Simulation summary

According to mBEEF, KAlSnPbO6 (R3) (remark: doubtful) has a harmonic average of the effective mass of holes over crystal directions of 3.941 m_0.

At the r²SCAN+D3(BJ) level, C16H11N3 (P-1) (at p = 1 GPa) shows a mean atomic volume of 8.9 Å³/atom. Experiment gives C16H11N3 (P-1) at ambient pressure a volume of 9.89 Å³/atom (293 K, diffraction).

According to SevenNet-0 (machine-learned potential), CoPtAl6 (R3m) has an enthalpy of formation of -0.13 eV atom⁻¹.

At the LAK level, Nb2AgTe4 (P3m1) (remark: doubtful: it includes the strain energy of another functional's geometry) shows an enthalpy of formation of -0.33 eV atom⁻¹.

According to LAK, HgMnF6 (C2/m) has a maximum site-projected spin moment of 2.794 μ_B.

According to sX-LDA, RbVCl6 (C2/m) has a calculated band gap Eg of 1.75 eV.

At the OFR2 level, Co2PtNiSi4 (Amm2) (remark: doubtful: it includes the strain energy of another functional's geometry) shows an enthalpy of formation of -0.43 eV atom⁻¹.

At the DFT (PBEsol) level, Au8AgSn2 (C2/m) (under uniaxial strain of -0.5% in the [100] direction) shows an electronic density of states near the Fermi level (within about 0.4 eV) of 0.294 states/eV per atom, a total energy per atom referenced to zero strain of 0.070 meV/atom and a stress along the uniaxial loading direction (positive for tension) of -0.284 GPa.

At the rev-vdW-DF2 level, As2Se3 (P-3m1) shows an electron effective mass of 0.11 m_0. As measured, As2Se3 (phase not stated) has an electron mass of 0.36 m_e.

According to PET-OMat-S (machine-learned potential), Y2SnTe4 (Cm) (remark: without LO-TO splitting) has a highest phonon wavenumber at q = 0 (without LO–TO splitting) of 172 cm-1.

At the r²SCAN+rVV10 level, Sn2MnTe4 (R-3m) (fixed Ge2MnTe4 cell) shows an electronic density of states near the Fermi level (within about 0.2 eV) of 0.374 states/eV per atom, a spin polarization ratio near the Fermi energy of 31.71 % and a maximum site-projected spin moment of 4.019 μ_B.

According to rVV10, C4H8N2O3 (P21) (at p = 3 GPa) has a calculated direct band gap of 4.281 eV.